{"formula": "B2 CsBr", "xc": "GGA-PBEsol", "V/N [Å3/atom]": 38.2}
{"formula": "PbBi2S4", "sg": "Pnma, no. 62", "experimental value": "bulk modulus 43.9 GPa (galenobismutite, single crystal, single-crystal X-ray diffraction)", "xc": "r²SCAN", "incompressibility [GPa]": 34}
{"formula": "kotoite-type Ni3(BO3)2", "xc": "revPBE+D3", "remark": "D3 may have made this false", "theoretical direct band gap [eV]": 1.22}
{"formula": "Sm2Ti2O5S2", "sg": "I4/mmm, no. 139", "experimental value": "a = 3.819, c = 22.964 Å (diffraction)", "xc": "r²SCAN+D4", "cell length a [angstrom]": 3.808, "unit cell dimension c [angstrom]": 23.065}
{"formula": "ThOS", "sg": "P4/nmm, no. 129", "experimental value": "volume 17.66 Å³/atom (diffraction)", "xc": "PBE0", "V/N [Å3/atom]": 17.6}
{"formula": "SrSn2Se4", "sg": "Fdd2", "experimental value": "a = 21.892, b = 21.893, c = 13.547 Å (293 K, diffraction, on the paper's own axes)", "xc": "revPBE+D3", "remark": "it relaxed far from the starting structure", "cell length a [angstrom]": 20.706, "cell length b [angstrom]": 20.808, "unit cell dimension c [angstrom]": 14.800}
{"formula": "fluorapatite (Ca5(PO4)3F)", "experimental value": "formation enthalpy -1640.7 kcal/mol (fluoroapatite, 298 K, oxide melt calorimetry)", "xc": "HSE", "formation energy from the elements [eV atom⁻¹]": -3.12}
{"formula": "Sn4As3", "sg": "R-3m, no. 166", "xc": "BEEF-vdW", "formation energy from the elements [eV atom⁻¹]": -0.05}
{"formula": "fluorite UO2", "experimental value": "volume 13.63 Å³/atom (diffraction)", "xc": "r²SCAN+U, at 300 K with vibrations", "V/N [Å3/atom]": 13.9}
{"formula": "CaTiSiO5", "sg": "C2/c, no. 15", "experimental value": "bulk modulus 131.4 GPa (titanite structure, A2/a, isothermal, high-pressure phase, fit to data above 3.6 GPa, K' fixed at 4, high-pressure X-ray diffraction)", "xc": "r²SCAN0", "incompressibility [GPa]": 146}
{"formula": "alpha-quartz-type GaAsO4", "sg": "P3121, no. 152", "xc": "r²SCANh", "theoretical direct band gap [eV]": 5.27}
{"formula": "CuCrO2", "sg": "R-3m, no. 166", "xc": "HSE", "highest zone-centre mode frequency (LO/TO splitting included) [cm⁻¹]": 777}
{"formula": "Ag3CuS2", "sg": "I41/amd, no. 141", "case": "with r2SCAN cell and atomic positions", "experimental value": "band gap 1.05 eV (room-temperature tetragonal, powder, 300 K, diffuse reflectance)", "xc": "G₀W₀@r²SCAN", "theoretical direct band gap [eV]": 0.92}
{"formula": "Ag7PbP3S12", "sg": "P21/c", "xc": "r²SCAN0", "remark": "it relaxed far from the starting structure", "formation energy from the elements [eV atom⁻¹]": -0.38}
{"formula": "K2WO4", "sg": "C2/m, no. 12", "xc": "revPBE+D3", "theoretical direct band gap [eV]": 5.01}
{"formula": "scheelite-type BaWO4", "sg": "I41/a", "experimental value": "highest zone-centre phonon 926 cm⁻¹ (scheelite, single crystal, 300 K, Raman scattering)", "xc": "r²SCAN", "remark": "without LO-TO splitting", "top zone-centre optical mode [cm⁻¹]": 938}
{"formula": "FeSb2O4", "sg": "P42/mbc, no. 135", "experimental value": "a = 8.59, c = 5.92 Å (schafarzikite)", "xc": "vdW-DF-cx", "cell length a [angstrom]": 8.470, "unit cell dimension c [angstrom]": 5.795}
{"formula": "BaCuB2O5", "sg": "C2, no. 5", "experimental value": "static permittivity 7.3 (ceramic, microwave frequency)", "xc": "PBEsol+U", "remark": "on the crystal relaxed again in that", "static dielectric constant κ": 8.3}
{"formula": "monoclinic CuF2", "sg": "P21/c, no. 14", "experimental value": "volume 11.45 Å³/atom (diffraction)", "xc": "rev-vdW-DF2", "V/N [Å3/atom]": 11.8}
{"formula": "MnWO4", "sg": "P2/c", "experimental value": "a = 4.83, b = 5.76, c = 4.994 Å (X-ray diffraction, on the paper's own axes)", "xc": "vdW-DF2", "cell length a [angstrom]": 4.848, "cell length b [angstrom]": 5.911, "unit cell dimension c [angstrom]": 5.103, "unit cell parameter beta [°]": 90.93}
{"formula": "CsCdAuS2", "sg": "Cmme, no. 67", "experimental value": "a = 6.583, b = 14.055, c = 6.037 Å (diffraction, on the paper's own axes)", "xc": "revTPSS", "cell length a [angstrom]": 6.575, "cell length b [angstrom]": 14.312, "unit cell dimension c [angstrom]": 5.962}
{"formula": "cubic double perovskite Ba2ZnWO6", "xc": "B3LYP", "remark": "of the electrons alone, at long wavelengths", "optical index n": 2.07, "optical birefringence": 0.000}
{"formula": "LaPdBi", "sg": "F-43m", "xc": "BEEF-vdW", "formation energy from the elements [eV atom⁻¹]": -0.95}
{"formula": "D03-ordered Fe3Al", "experimental value": "C44 138 GPa (sound velocities)", "xc": "optB88-vdW", "single-crystal elastic constant C33 [GPa]": 215, "single-crystal elastic constant C44 [GPa]": 137, "single-crystal elastic constant C66 [GPa]": 137}
{"formula": "TaCl4", "sg": "C2/m", "experimental value": "volume 24.57 Å³/atom (diffraction)", "xc": "GGA-PBE", "V/N [Å3/atom]": 31.5}
{"formula": "cubic SrCl2", "experimental value": "zone-centre LO phonon 228 cm⁻¹ (fluorite, F1u mode, infrared)", "xc": "LDA", "highest zone-centre mode frequency (LO/TO splitting included) [cm⁻¹]": 236, "long-wavelength LO phonon frequency ωLO [cm⁻¹]": 236}
{"formula": "NdScO3", "sg": "Pnma", "case": "on the r2SCAN structure", "experimental value": "NdScO3 (Pnma): optical gap 5.52 eV (extrapolated as a direct edge, at an unstated temperature, by spectroscopic ellipsometry, on a film)", "xc": "mTASK", "remark": "4f levels left out", "theoretical electronic band gap [eV]": 5.93}
{"formula": "Tl6SeI4", "sg": "P4/mnc", "experimental value": "formation enthalpy -609.7 kJ/mol (298 K, EMF)", "xc": "GGA-PBEsol", "formation energy from the elements [eV atom⁻¹]": -0.52}
{"formula": "spinel ZnCr2Se4", "experimental value": "ordered moment 3 μB (for Cr, 4.2 K)", "xc": "PBE0", "Cr spin moment [μ_B]": 2.99}
{"formula": "TiMn2 Laves phase", "xc": "rev-vdW-DF2", "total magnetic moment per atom [μB/atom]": 0.00}
{"formula": "rock-salt PbSe", "experimental value": "bulk modulus 47.7 GPa (cubic, from single-crystal elastic constants)", "xc": "PBEsol, Reuss's bound at 300 K, on the crystal relaxed again in that", "incompressibility [GPa]": 50}
{"formula": "Ti2AlC MAX phase", "experimental value": "shear modulus 118.8 GPa (300 K, resonant ultrasound spectroscopy), Young's modulus 277 GPa (MAX phase), Poisson's ratio 0.19", "xc": "HSE", "orientation-averaged shear modulus G [GPa]": 130, "isotropic Young's modulus [GPa]": 304, "orientation-averaged Poisson's ratio": 0.167, "single-crystal elastic constant C11 [GPa]": 344, "single-crystal elastic constant C12 [GPa]": 68.5, "single-crystal elastic constant C13 [GPa]": 60.5}